Simulation summary

Tl2SnPbBr6 (R3)
functional: GGA-PBEsol
static dielectric constant ε0: 26.1

AgErTe2 (R-3m)
functional: DFT-LDA
net spin moment: 0.68 Bohr magnetons per atom

LiCa2AgCl6 (R3)
functional: GGA-PBEsol
calculated Eg (direct): 3.661 eV

Sc3Ti3In2 (Amm2)
functional: BEEF-vdW
remark: doubtful: it includes the strain energy of another functional's geometry
ΔEf: -0.11 eV per atom

Ga2TaAsO8 (Cmmm)
functional: HSE06 hybrid DFT
calculated band gap: 2.98 eV

LuCoBN (P4/nmm), on the lattice of YCoBN
functional: GGA-PBEsol
calculated band gap: 0.00 eV

Cs2SrCaBr6 (Fm-3m)
functional: GGA-PBEsol
remark: doubtful
directionally averaged hole effective mass (harmonic mean): 1.430 mₑ

MgZn2S2Se (I-4m2), +0.75% shear strain between [110] and [001]
functional: GGA-PBEsol
strain energy per atom: 0.135 meV/atom
stress in shear: 0.272 GPa

Ta3SnPb2Se6 (P-62m)
functional: PET-MAD-S 1.6 (machine-learned potential)
ΔEf: -0.74 eV per atom

Ir3In (I4/mmm)
functional: GGA-PBEsol
single-crystal elastic constant C13: 217.0 GPa
single-crystal elastic constant C33: 416.4 GPa
single-crystal elastic constant C44: 153.0 GPa
Drude ħω_p (rms average over x, y and z): 2.913 eV
in-plane Drude plasma frequency: 3.087 eV
bare c-axis plasma frequency ωp,c: 2.532 eV

Au2BrI (P-421m)
functional: rVV10
calculated Eg (direct): 1.282 eV

ZrOsIrAl (F-43m)
functional: GGA-PBEsol
ΔEf: -0.71 eV per atom

AlP2 (P6/mmm)
functional: HISS
remark: doubtful: the k-mesh, or the interpolation on it, may be too coarse
density of states within about 0.2 eV of the Fermi energy: 0.309 states/eV per atom

Sc2GeSe (R-3m)
functional: r2SCAN meta-GGA
ρ: 4.797 g cm⁻³
mean nearest-neighbour distance: 2.730 angstrom
unit-cell edge length a: 3.874 angstrom
c lattice constant: 19.30 angstrom
mean distance d_avg of the 6 nearest atoms from the Se site: 2.808 angstrom

CdPSeS2 (C2/m)
functional: r2SCAN+D3(BJ)
remark: without LO-TO splitting
highest optical phonon frequency at Γ: 563 cm-1

NaCdPTe4 (I-4)
functional: GGA-PBEsol
remark: without LO-TO splitting
highest optical phonon frequency at Γ: 353 cm-1

In2Al3N5 (R3m), at 20 GPa
functional: MGGAC
calculated band gap: 1.72 eV

Mn3B4 (Immm)
functional: r2SCAN meta-GGA
mean nearest-neighbour distance: 1.935 angstrom
unit-cell edge length a: 2.943 angstrom
lattice parameter b: 3.003 angstrom
c lattice constant: 12.88 angstrom
average distance from Mn to its 6 nearest neighbors: 2.208 angstrom
observed: a = 2.96, b = 3.032, c = 12.86 Å (diffraction, on the paper's own axes)

LaFe2Si2 (I4/mmm)
functional: r2SCAN meta-GGA
mean atomic volume: 16.3 A^3/atom

La5Ag (P4/mmm), +2% biaxial strain in the (110) plane
functional: GGA-PBEsol
mean atomic volume: 31.7 A^3/atom

BaRhSi2 (R-3m)
functional: SOGGA11
ρλ figure of merit for basal-plane transport: 11.12 10⁻¹⁶ Ω m²
product of resistivity and electron mean free path along the c direction: 26.01 10⁻¹⁶ Ω m²

K3Cu3Sb2 (R-3m)
functional: DFT-LDA
remark: doubtful
directionally averaged hole effective mass (harmonic mean): 0.573 mₑ

MgZnCdHgSe4 (I-4)
functional: GGA-PBEsol
wavenumber of the lowest-lying optical phonon at the Brillouin zone centre (negative if imaginary): 38.50 cm-1

TaVIr2O8 (Immm)
functional: TM
net spin moment: 0.07 Bohr magnetons per atom